Simulation summary

compound	symmetry	case	theory	cell volume per atom [Å3/atom]	experimental value
wurtzite HgS	-	-	r²SCAN	26	HgS (F-43m): volume = 25.05 Å³/atom (diffraction)
AgCuAl3	P2/m	+0.5% uniaxial deformation along [100]	GGA-PBEsol	16	-
Ga2AlBAs4	P3m1	-4.5% uniaxial strain along [1-100]	r2SCAN+D3(BJ)	20	-
Sn2WMoS8	Pmm2	-	LDA	19	-
NiWO4	P2/c	-2.4% uniaxial deformation along [001]	r²SCAN	11	unstrained NiWO4 (P2/c): volume = 10.65 Å³/atom (diffraction)
BaSrBi	Imm2	-	GGA-PBE	43	-
Tl2MnAlO4	Imma	-	PBE+U	13	-
Ti2Fe4SnC	P4/mmm	under biaxial strain of -2.4% in the (100) plane	LDA	11	-
Ba2CoPd4Al4	Cmce	-	GGA-PBE	20	-
SnGeHf2O8	Cmm2	at 2 GPa	GGA-PBE	12	-
In3GaO6	R3	-	MACE-MPA-0 (machine-learned potential)	12	-
YAg3	Fm-3m	-	WC	20	-
In2Ga3AlN6	P3m1	under biaxial strain of -0.8% in the (11-20) plane	GFN1-xTB (tight binding)	14	-
InBiSe	P3m1	-	PBE+D3(BJ)	28	-
MnRhGe	P-62m	-3% uniaxial deformation along [1-100]	SevenNet-l3i5 (machine-learned potential)	15	unstrained MnRhGe (Ima2): volume = 14.71 Å³/atom (diffraction)
HfTaC2	C2/m	ordered P4/mmm structure	GGA-PBE	12	-
Sn2S3Se	P3m1	at 1.5 GPa	PET-OMAD-S+D3(BJ) (machine-learned potential)	21	-
HfSSe	P3m1	under biaxial strain of -1.2% in the (0001) plane	rev-vdW-DF2	23	-
AgCuSn	P3m1	-	LDA	17	-
Lu6Ni8Zn15	Fm-3m	-	GGA-PBE	16	-
19H-SiC	-	under biaxial strain of -2.4% in the (0001) plane	CHGNet 0.3.0+D3(BJ) (machine-learned potential)	10	unstrained SiC (P3m1): volume = 10.34 Å³/atom (diffraction)
In2TeS	Amm2	-	LDA	27	-
Zr3TiO8	P-43m	-	MACE-MPA-0 (machine-learned potential)	11	-
MgSnO2	Pmm2	Pmm2-ordered, unlike-pair fraction 75%	r2SCAN+D3(BJ)	17	-
anatase-type SnO2	-	-2% uniaxial deformation along [110]	GGA-PBEsol	14	unstrained SnO2 (P42/mnm): volume = 11.92 Å³/atom (diffraction)
TiS	P-6m2	-1% uniaxial deformation along [0001]	PET-OMAD-S (machine-learned potential)	14	unstrained TiS (R-3m): volume = 14.86 Å³/atom (diffraction)
BiAlO3	R3m	-	revTPSS	11	-
Cd3Sn2MgO6	P4mm	-	LDA	15	-
CuCd	Pm-3m	+0.5% biaxial strain in the (001) plane	GGA-PBEsol	15	-
Ga3AlN4	Cm	-	GGA-PBE	11	-
TiHf2NbC4	C2/m	under biaxial strain of -1.6% in the (100) plane	r²SCAN	11	-
Pb2Sn2S3Te	Pmmm	-	GGA-PBE	28	-